Computed values

When Mo2Se5 (space group P3, no. 143) is calculated with r2SCAN+rVV10, the calculated direct band gap is 1.24 eV. We ran HSE on SrMnO2 (space group Pna21) and found that its calculated direct band gap is 2.75 eV. When Nb2MoO6 (space group Pna21) is calculated with HSE, the calculated direct band gap is 1.48 eV and the crystal density is 6.01 g cm⁻³. We ran r2SCAN+rVV10 on PtSnO6C (space group Pmn21, no. 31) (spin-restricted) and found that its calculated direct band gap is 1.16 eV. We ran r²SCAN on In2Hf2Se12P2 (space group P-1, no. 2) and found that its calculated direct band gap is 1.17 eV. When Ga2SiTe5 (space group C2) is calculated with r2SCAN+rVV10, the calculated direct band gap is 0.97 eV. When CTeO5 (space group P-1, no. 2) is calculated with r2SCAN+rVV10, the calculated direct band gap is 1.04 eV. We ran HSE on fluorite cadmium(II) fluoride and found that its calculated direct band gap is 5.80 eV. In experiments on it, the smallest direct gap is 8.4 eV. When orthorhombic perovskite rubidium niobate is calculated with HSE, the calculated direct band gap is 4.66 eV. When vanadium monoxide (space group R-3m, no. 166) is calculated with HSE, the calculated direct band gap is 3.11 eV, the crystal density is 5.60 g cm⁻³ and the E_compound − E_competing phases is 29 meV atom⁻¹. In experiments on VO (rock-salt, Fm-3m), the density is 5.758 g/cm³ (287 K). We ran r2SCAN+U on manganese monoxide (space group P63/mmc, no. 194) and found that its calculated direct band gap is 2.11 eV. When K4S2CO3 (space group Amm2, no. 38) is calculated with HSE, the calculated direct band gap is 3.25 eV.